crystal; space group; system; experiment; method; remark; result
Nb2VNi; Ama2, no. 40; -; -; PBEsol; -; calculated electronic band gap 0.00 eV
Tl2TeCl4Br2; I4/mmm, no. 139; -; -; LDA; -; effective mass of electrons 0.38 m_0
BeMnS2; I-42d; at 3 GPa; -; r²SCAN; -; effective mass of electrons 1.63 m_0
Cs2PdSe2; Immm, no. 71; -; -; r²SCAN; -; effective mass of electrons 1.01 m_0
MnCo2Al; P42/mmc; -; -; PET-OMat-S (machine-learned potential); -; "transverse sound velocity vt of the polycrystalline aggregate 3.642 km s⁻¹; Debye temperature ΘD from the average sound velocity 535.0 K"
Cu2ZnTiS4; I-4, no. 82; -; -; PET-MAD-S 1.6 (machine-learned potential); -; B0 82 GPa
Pt3ZrTeSe7; P3m1, no. 156; pressure: 0.5 GPa; -; rev-vdW-DF2; -; DOS near EF (about ±0.4 eV) 0.317 states/eV per atom
RhSn2; Cmce; +2% biaxial strain in the (010) plane; unstrained RhSn2 (C16, I4/mcm): band gap = 0 eV (a metal, no gap); HSE06; -; calculated electronic band gap 0.00 eV
C8H12N4; P-1, no. 2; pressure: 1 GPa; -; rVV10; -; lowest optical phonon frequency at Γ (imaginary shown as negative) 87.56 cm⁻¹
TiAg; Pm-3m, no. 221; -; -; PET-OMat-S (machine-learned potential); -; B0 105 GPa
InGaMgO4; R3m, no. 160; (0001) in-plane biaxial strain of +0.8%; -; optB88-vdW; -; volume per atom 12.3 Å³/atom
A15 Nb3Al; -; pressure: 1.5 GPa; Nb3Al (Pm-3n) at ambient pressure: band gap = 0 eV (a metal, no gap); HSE06; -; calculated electronic band gap 0.00 eV
BS; P6_3/mmc, no. 194; -; -; HSE06; -; DOS near EF (about ±0.2 eV) 0.148 states/eV per atom
SrAuO2; P4/mmm, no. 123; -; -; r²SCAN; -; "density 8.665 g/cm3; a-axis length 4.231 Å; lattice constant c 3.389 Å"
CeCdPO; R-3m; -; -; MACE-MPA-0 (machine-learned potential); -; "single-crystal elastic constant C44 26.79 GPa; Poisson's ratio (Voigt–Reuss–Hill average) 0.335; polycrystalline longitudinal sound velocity 4.416 km s⁻¹; transverse sound velocity vt of the polycrystalline aggregate 2.200 km s⁻¹; Debye temperature ΘD from the average sound velocity 271.9 K"
Pb5Mg2Se2Te5; R3m; -; -; GFN1-xTB (tight binding); -; volume per atom 26.4 Å³/atom
CoCu2Al4; Cmmm, no. 65; -; -; PBEsol; -; volume per atom 13.5 Å³/atom
MgCr5Te8; F-43m; -; -; WC; -; "DOS near EF (about ±0.4 eV) 0.269 states/eV per atom; spin polarization near EF 89.07 %; maximum atom-resolved spin moment 4.015 μ_B"
L10 FePd; -; collinear up-up-down state; FePd (P4/mmm): ordered moment = 3.01 μB (for Fe, extrapolated from room temperature to 0 K, by neutron diffraction); r²SCAN; -; "DOS near EF (about ±0.4 eV) 0.933 states/eV per atom; spin polarization near EF -21.30 %; maximum atom-resolved spin moment 3.243 μ_B; relative energy ΔE (FM start = 0) 231.8 meV per Fe atom"
BaGe3S4; Cmmm, no. 65; -; -; HSEsol; -; calculated minimum direct band gap 0.965 eV
TiPdSi2; Pmmm, no. 47; -; -; PBEsol; -; calculated electronic band gap 0.00 eV
ZrMoSnSe6; P3m1, no. 156; -; -; MACE-MPA-0 (machine-learned potential); doubtful: it includes the strain energy of another functional's geometry; formation energy per atom -0.62 eV per atom
WNi5Al4; P4/mmm; -3% biaxial strain in the (001) plane; -; PBEsol; doubtful; energy relative to the unstrained structure 12.65 meV per atom
VMnCoCu; Pmmm, no. 47; -; -; mBEEF; doubtful; "DOS near EF (about ±0.2 eV) 0.408 states/eV per atom; mean carrier speed at the Fermi energy 3.802 10⁵ m/s; spin polarization near EF -81.52 %; maximum atom-resolved spin moment 2.891 μ_B"
Ba5Sb2OSe; P4/mmm, no. 123; at the lattice parameters of Ba5Bi2OSe; -; r²SCAN; -; median energy of optical transitions 3.873 eV
In2Al3As4P; I-4m2, no. 119; -; -; r²SCAN; -; volume per atom 24.4 Å³/atom
BiNbO4; Cmc2_1, no. 36; -2% axial strain in the [100] direction; -; PBEsol; doubtful; effective mass of electrons 0.78 m_0
ordered Mg0.5Cd0.5S; Amm2, no. 38; -; -; r2SCAN+D3(BJ); -; effective mass of electrons 0.25 m_0
TaCu5; P-62m; -; -; rev-vdW-DF2; -; "DOS near EF (about ±0.2 eV) 0.423 states/eV per atom; total energy with respect to the P4/mmm structure 20.34 meV per atom"
BeCaO2; I-42d, no. 122; (001) in-plane biaxial strain of +0.5%; -; HSE06; -; "a-axis length 5.038 Å; lattice constant c 6.423 Å; density 3.304 g/cm3; average distance from each atom to its closest neighbor 1.832 Å; min. Be–1NN distance 1.671 Å; largest Be–ligand distance in the first coordination shell 1.671 Å"
C8H6I4; P-1, no. 2; pressure: 3 GPa; -; TASK; -; effective mass of electrons 2.17 m_0
Mo2V2STe7; P3m1, no. 156; -0.5% axial strain in the [0001] direction; -; rev-vdW-DF2; -; mean strain normal to the load axis 0.053 %